{"compound": "Fe₅Pt₃Ni₂", "space_group": "P4/mmm", "system": "pressurized to 2.5 GPa", "method": "TPSS", "electronic DOS in a window of about ±0.2 eV centered on the Fermi energy [states/eV per atom]": 0.635, "degree of spin polarisation around EF [%]": -49.94, "largest atomic spin magnetic moment [μB]": 2.953}
{"compound": "HfTiO₄", "space_group": "C2/m", "method": "DFT-PBE", "V/N [Å3/atom]": 13.1}
{"compound": "TaNbC₂", "space_group": "P4/mmm", "method": "DFT-r2SCAN", "V/N [Å3/atom]": 11.3}
{"compound": "cubic PbHfO₃", "space_group": "Pm3̄m", "method": "DFT-PBE", "bulk modulus K [GPa]": 166, "experiment": "PbHfO3 (orthorhombic perovskite, Pbam): bulk modulus 142 GPa"}
{"compound": "Cr₆PSb₅", "space_group": "R32", "method": "DFT-PBE", "electronic DOS in a window of about ±0.4 eV centered on the Fermi energy [states/eV per atom]": 0.627, "degree of spin polarisation around EF [%]": 16.70, "largest atomic spin magnetic moment [μB]": 2.380}
{"compound": "Hf₃ZrO₈", "space_group": "Pmm2", "system": "(010) plane strained biaxially by +3%, remaining dimensions unchanged", "method": "r²SCAN+rVV10", "strain-induced change in total energy [meV atom⁻¹]": 24.66, "direction-averaged in-plane stress σip (positive for tension) [GPa]": 10.70}
{"compound": "BaF₂", "space_group": "Fm3̄m", "system": "at the lattice parameters of SrF₂", "method": "WC", "minimum optical phonon frequency ω_min at the Γ point (imaginary modes negative) [1/cm]": 290.9}
{"compound": "Mn₂FeTe₃", "space_group": "R3̄c", "system": "(0001)-plane biaxial strain: -1.5%", "method": "DFT-PBEsol", "magnetic moment [μB/atom]": 1.25}
{"compound": "ZrSSe", "space_group": "P3m1", "method": "HSEsol", "theoretical VBM–CBM gap [eV]": 1.26, "experiment": "ZrSSe (alloy, P-3m1): band gap 1.32 eV (optical absorption)"}
{"compound": "LaYO₃", "space_group": "R3̄c", "method": "SevenNet-0 (machine-learned potential)", "V/N [Å3/atom]": 15.8}
{"compound": "FeCo5Pt6", "space_group": "Cmmm", "system": "-1.5% biaxial strain in the (001) plane", "method": "DFT-PBE", "cell parameter a [Å]": 5.318, "b lattice parameter [Å]": 22.07, "c [Å]": 2.722, "ρ [g cm⁻³]": 15.81, "mean NN distance [Å]": 2.642, "minimum first-shell distance around Pt [Å]": 2.635}
{"compound": "sphalerite (ZnS)", "system": "(001)-plane biaxial strain: +1.2%", "method": "revPBE", "conduction-band effective mass [m_0]": 0.18, "experiment": "unstrained ZnS (zincblende, F-43m): electron mass 0.3 m_e (298 K)"}
{"compound": "PbWS3Se", "space_group": "P3m1", "system": "at 3 GPa", "method": "rev-vdW-DF2", "electronic DOS in a window of about ±0.2 eV centered on the Fermi energy [states/eV per atom]": 0.616}
{"compound": "SnSiO4", "space_group": "R-3m", "system": "at 8 GPa", "method": "HSE06@PBE", "theoretical minimum direct energy gap [eV]": 5.317}
{"compound": "Rb₂Ni₃S₄", "space_group": "Fmmm", "method": "DFT-r2SCAN", "cell parameter a [Å]": 5.864, "b lattice parameter [Å]": 9.935, "c [Å]": 13.79, "ρ [g cm⁻³]": 3.929, "mean NN distance [Å]": 2.465, "experiment": "a = 5.862, b = 9.937, c = 13.758 Å (on the paper's own axes)"}
{"compound": "MoAl", "space_group": "Cmmm", "system": "+3% uniaxial strain along [100]", "method": "DFT-r2SCAN", "remark": "doubtful", "average vF [10⁵ m/s]": 6.346, "strain-induced change in total energy [meV atom⁻¹]": 8.039}